Simulation summary

[PET-MAD-S 1.6+D3(BJ) (machine-learned potential)] Te2Se (space group R3m, No. 160), at 0.5 GPa: V/N = 30.1 A^3/atom
[r2SCAN+D3(BJ)] ICl3 (space group P-1, No. 2), at 1 GPa: V/N = 27.8 A^3/atom; vs measured: ICl3 (P-1) at ambient pressure: volume = 30.47 Å³/atom (diffraction)
[LDA] Ta2Mo4C3 (space group C2/m, No. 12), biaxial ε∥ = -2.4%, (001) plane: electronic density of states near the Fermi level (within about 0.2 eV) = 0.416 states/eV per atom
[rVV10] NbW3Se7Te (space group P3m1, No. 156): B0 = 47 GPa
[LDA] Rb2InH5 (space group P4/mmm): B0 = 20 GPa
[r2SCAN] MgY2 (space group I4/mmm, No. 139): electronic density of states near the Fermi level (within about 0.2 eV) = 1.315 states/eV per atom, ⟨vF⟩ = 2.112 10⁵ m/s
[TASK] RbAgC2 (space group P4_2/mmc, No. 131) (remark: doubtful): hole effective mass (harmonic mean over directions) = 1.019 m0
[PBEsol] YSc2Al2N5 (space group R3m, No. 160): V/N = 10.7 A^3/atom
[MS-PBEl] D0a NbPt3, biaxial ε∥ = -0.5%, (001) plane: electronic density of states near the Fermi level (within about 0.2 eV) = 0.608 states/eV per atom
[MACE-MPA-0 (machine-learned potential)] VMnCoNi (space group Pmmm, No. 47): E_f = -0.19 eV atom⁻¹
[HSE06] Sr3Pd (space group P6_322, No. 182) (remark: doubtful: the average over energy may be far from the value at the Fermi level itself, and can even change the other way): electronic density of states near the Fermi level (within about 0.2 eV) = 0.507 states/eV per atom
[MACE-MPA-0 (machine-learned potential)] Pb2ScBiO6 (space group Fm-3m, No. 225): V/N = 14.7 A^3/atom
[PET-OMAD-S (machine-learned potential)] NbMo4PtAl2 (space group Pm, No. 6): lowest ω_opt(Γ) (< 0 if imaginary) = 79.92 cm⁻¹
[MS0] C14H14N4O6 (space group P-1): electron effective mass = 4.63 m0
[TPSS] Mg2SiO4 (space group C2/m): electron effective mass = 0.35 m0
[HSE06] Pd2CuSn4 (space group R-3m, No. 166), biaxial ε∥ = +3%, (11-20) plane: V/N = 21.3 A^3/atom